InAlGa2As4 (Cm) by DFT (PBE) → mean atomic volume 25 Å^3/atom
GeSi3O8 (C2) by rigid-ion Morse (force field) → mean atomic volume 14 Å^3/atom
W3Al (Immm), +3.6% uniaxial strain along [001] by PET-OMAD-S (machine-learned potential) → mean atomic volume 16 Å^3/atom
AgCu2Sb (F-43m), pressurized to 2 GPa by DFT (LDA) → mean atomic volume 15 Å^3/atom
ε-Ag3Sn (Pmmn), +3% biaxial strain in the (010) plane by DFT (PBEsol) → mean atomic volume 19 Å^3/atom [measured: unstrained Ag3Sn (Pmmn): volume = 18.49 Å³/atom (diffraction)]
Ag2CuSn (Pmm2) by DFT (PBE) → mean atomic volume 18 Å^3/atom
WO2 (Pa-3) by DFT (PBEsol) → mean atomic volume 10 Å^3/atom [measured: WO2 (P21/c): volume = 11.09 Å³/atom (diffraction)]
AlV (P4/mmm) by DFT (LDA) → mean atomic volume 14 Å^3/atom
Ga3P2As (P3m1) by DFT (r2SCAN) → mean atomic volume 21 Å^3/atom
InAgSi2O6 (I-42m), at 4 GPa by DFT (PBE) → mean atomic volume 9 Å^3/atom
Rb3BiCl6 (Fm-3m) by DFT (LDA) → mean atomic volume 35 Å^3/atom
KLaTi2O6 (Pmm2) by DFT (PBEsol) → mean atomic volume 12 Å^3/atom
wurtzite ZnTe (P63mc) by Stillinger-Weber (force field) → mean atomic volume 28 Å^3/atom [measured: volume = 27.59 Å³/atom (diffraction)]
In3Te4 (R-3m) by DFT (LDA) → mean atomic volume 30 Å^3/atom
Ba2SrTi3O9 (Cm), -0.5% biaxial strain in the (001) plane by DFT (PBE) → mean atomic volume 13 Å^3/atom
cubic HfO2 (Fm-3m) by DFT (r2SCAN) → mean atomic volume 11 Å^3/atom [measured: volume = 11.15 Å³/atom (diffraction)]